DFT results

Formula  Symmetry  Case  Method  Remark  Average volume per atom [Å3/atom]  experimental value
rock-salt CoO  Fm-3m  -  vdW-DF-cx  not the ground state  9.0  volume = 9.68 Å³/atom (diffraction)
titanium orthosilicate (TiSiO4)  No. 164  2 GPa  PET-OMat-S (machine-learned potential)  -  20.2  -
alpha-titanium  No. 194  +1% (0001) biaxial strain  DFT (r2SCAN)  -  17.5  unstrained Ti (P63/mmc): volume = 17.66 Å³/atom (diffraction)
palladium ditelluride (PdTe2)  No. 205  1 GPa  DFT (PBEsol)  -  23.7  PdTe2 (P-3m1) at ambient pressure: volume = 23.90 Å³/atom (113 K, diffraction)
Cs2BaTiS4  No. 164  -  PET-OMat-S (machine-learned potential)  -  30.1  -
cubic perovskite yttrium orthoaluminate  -  10 GPa  DFT (PBE)  -  9.8  YAlO3 (P63/mmc) at ambient pressure: volume = 12.34 Å³/atom (diffraction)
BaSr2Sn3O9  No. 123  -  PET-OMAD-S (machine-learned potential)  -  13.6  -
Sr2TiSnO6  No. 25  5 GPa  PET-OMat-S (machine-learned potential)  -  12.7  -
LiMnNbO4  No. 95  -  PBE+U  -  12.1  -
HfTi3O8  Cmmm  -1% biaxial strain in the (001) plane  GFN1-xTB (tight binding)  -  9.5  -
MgCdPb2O4  P4mm  -  r²SCAN+rVV10  -  15.9  -
Na2Mn3NbO8  No. 166  -  DFT (PBEsol)  not the ground state  11.7  -
cubic lead hafnate  -  Pmmm initial structure  DFT (PBE)  -  14.5  PbHfO3 (Pbam): volume = 13.97 Å³/atom (diffraction)
Cs2PdC2  No. 164  -  DFT (LDA)  -  26.8  volume = 29.02 Å³/atom (diffraction)
SrAl4  No. 139  -1.5% [001] uniaxial strain  PET-MAD-S 1.6 (machine-learned potential)  -  22.1  -
PtNiSi2  Pmn21  -  PET-OMat-S (machine-learned potential)  -  13.8  -